Compound	Space group	Case	Method	Remark	Result	measured
Ag3Sb	Pmm2	-	r2SCAN	-	longest Ag–neighbour distance in the first coordination sphere 3.284 Å	-
fluorite-type nickel disilicide	-	-	LDA	-	cell volume per atom 12.9 Å^3/atom	volume 13.17 Å³/atom (diffraction)
Ti2NbN3	C2/m, monoclinic	C2/m ordering, 44% unlike pairs	rev-vdW-DF2	doubtful: it includes the strain energy of another functional's geometry	energy per atom referenced to the C2/m-ordered phase with 50% unlike pairs -7.155 meV per atom	-
vacancy-ordered double perovskite rubidium hexachlorotellurate(IV)	-	-	RPBE	-	calculated band gap 2.86 eV	optical gap 2.38 eV (300 K, diffuse reflectance)